First-principles data

With r²SCAN, we obtain for orthorhombic Ta9VGe6 [Amm2] an a of 5.260 Å, a lattice parameter b of 13.13 Å and a unit-cell edge length c of 7.661 Å.
Calculations on tetragonal MgHfBi [P4/nmm] with r²SCAN yield a DOS within ~0.2 eV of EF of 0.308 states/eV per atom.
With GGA-PBEsol, we obtain for W substituting for Al (site 2 of 2) in D022 VAl3 [I4/mmm] (3.7% W) a DOS within ~0.4 eV of EF of 0.459 states/eV per atom.
Calculations on the (100) surface of KP [P212121] (6.0 Å film) with PET-OMAD-S (machine-learned potential) yield a surface energy σ of 0.37 J/m².
Calculations on the tetragonal Sr4Ag (0 0 1) surface [I4/m] (slab thickness = 6.0 Å) with HSE03 (remark: doubtful) yield a DOS within ~0.2 eV of EF of 0.992 states/eV per atom.
With HSEsol, we obtain for Cd2OSe [I-42d] a V/N of 21.1 Å^3/atom.
Calculations on the (11-20) surface of Sc2SbS [R3m] (3.7 Å film) with mBEEF yield a DOS within ~0.2 eV of EF of 0.626 states/eV per atom.
Calculations on the point defect W_Fe in cubic Fe3Pt [Pm-3n] (substituted fraction x = 1/24) with GGA-PBEsol yield a DOS within ~0.4 eV of EF of 0.936 states/eV per atom, a near-EF spin polarization of -41.87 %, a M_tot per cell of 62.27 μB and a maximum local spin moment of 2.744 μB.
With v2-sregTM, we obtain for the monoclinic In2GaSb3 (0 0 1) surface [C2/m] (slab thickness = 16.8 Å) a work function of 4.40 eV.
Calculations on the (110) surface of TaNi2Al [Fm-3m] (10.5 Å film) with DFT-LDA (remark: doubtful: it includes the strain energy of another functional's geometry) yield a surface energy σ of 2.39 J/m².
With r²SCAN, we obtain for the monoclinic RuCuO4 (0 1 0) surface [P21/c] (slab thickness = 8.7 Å) a DOS within ~0.2 eV of EF of 0.532 states/eV per atom.
With HSE, we obtain for the tetragonal FePd2Cu (1 1 0) surface [P4/mmm] (slab thickness = 7.7 Å) (remark: doubtful: the cells may be in different spin or electronic states, so their differences needn't come from the stated change) a work function of 4.57 eV.
Calculations on orthorhombic BaY2NiO5 [Immm] with HSE (remark: not the ground state) yield a net magnetic moment μ of 0.22 μ_B/atom.
With OFR2, we obtain for monoclinic Cd3Hg2S3Se2 [C2] (remark: doubtful: the gap is so narrow that the bands may be inverted) a mh* (harmonic average over directions) of 0.108 m₀.
Calculations on a neutral Po interstitial in Pb2Bi2S3Po2 [P-3m1] (36-atom cell, from the pure elements) with BEEF-vdW (remark: doubtful: it includes the strain energy of another functional's geometry) yield an E_form of 1.74 eV.
With WC, we obtain for the tetragonal Sc3PdNi2 (1 1 0) surface [P4/mmm] (slab thickness = 6.7 Å) a calculated Eg of 0.00 eV.
Calculations on the ReB2-type ruthenium diboride (10-10) surface [P63/mmc] (slab thickness = 5.0 Å) with r²SCAN yield an average nearest-neighbor distance ⟨dNN⟩ of 1.865 Å, a z_max − z_min of the slab's atomic positions of 3.168 Å and a shortest interatomic distance d_min of 1.722 Å.
Calculations on Cu2ZrSSeTe [C2/m] with GGA-PBEsol yield a V/N of 22.0 Å^3/atom.
Calculations on the point defect Zn_Ge in tetragonal Yb2SnGe2 [P4/mbm] (substituted fraction x = 1/12) with SG4 (remark: doubtful: it includes the strain energy of another functional's geometry) yield a substitution energy of 0.61 eV.
Calculations on the neutral point defect Va_O (4-fold site) in tetragonal Sr2MgRhO6 [I4/m] (supercell size: 30 atoms) with r²SCAN (remark: not the ground state; doubtful) yield a DOS within ~0.4 eV of EF of 0.257 states/eV per atom, a near-EF spin polarization of -80.47 % and a M_tot per cell of 7 μB.
With GGA-PBEsol, we obtain for orthorhombic MnWFeB2 [Cmmm] a ΔHf of -0.42 eV per atom.
With r²SCAN+SOC, we obtain for the point defect Ge_Ga in trigonal TaNiGa [P31m] (substituted fraction x = 1/9) a substitution energy of 0.31 eV.
Calculations on the neutral point defect Va_Bi (site 2 of 2) in orthorhombic Y5SbBi4 [Immm] (relative to the pure elements, supercell of 30 atoms) with r²SCAN+SOC (remark: doubtful: it includes the strain energy of another functional's geometry) yield an E_form of 3.25 eV.
Calculations on a nanosheet of monoclinic Sb2Se3 (antimony selenide) [P21/c] (N = 2 layers) with vdW-DF-C09 yield an ionisation energy of 5.17 eV. Experiment gives Sb2Se3 (orthorhombic, Pbnm setting, Pnma) an ionisation energy of 5.13 eV ((100) face, XPS valence band edge and secondary electron cut-off).
Calculations on the monoclinic ThPo2Br2 (0 0 1) surface [C2/m] (slab thickness = 13.5 Å) with HSE (remark: doubtful: it includes the strain energy of another functional's geometry) yield a surface energy σ of 0.04 J/m².
With r²SCAN+rVV10, we obtain for the orthorhombic NaCoF3 (1 0 0) surface [Pnma] (slab thickness = 5.6 Å) (remark: not the ground state) an ionisation energy of 5.12 eV.
Calculations on K2MgH3F [Immm] with r²SCAN yield a mh* (harmonic average over directions) of 1.743 m₀.
Calculations on the monoclinic Ga2AlAsSe3 (0 1 0) surface [Cm] (slab thickness = 9.7 Å) with HSE (remark: doubtful: the cell's symmetry or starting geometry may have kept it from a lower structure) yield an ionisation energy of 5.81 eV.
Calculations on the neutral point defect Va_Rh (site 1 of 3) in tetragonal Sr2Rh4Sn3Bi [P-4m2] (relative to the pure elements, supercell of 30 atoms) with GGA-PBEsol yield an E_form of 0.80 eV.
With r²SCAN+rVV10, we obtain for S substituting for N (site 1 of 6) in YSc3In2N6 [P3m1] (1 in 24) (remark: doubtful: it includes the strain energy of another functional's geometry) a substitution energy of 0.84 eV.
Calculations on the point defect Se_Al in beta-aluminum titanate (substituted fraction x = 1/12) with r²SCAN yield a M_tot per cell of 1 μB and a maximum local spin moment of 0.350 μB.
Calculations on a neutral Sb vacancy (site 1 of 2) in In5As2Sb3 [C2/m] (30-atom cell) with GGA-PBEsol yield a DOS within ~0.4 eV of EF of 0.466 states/eV per atom.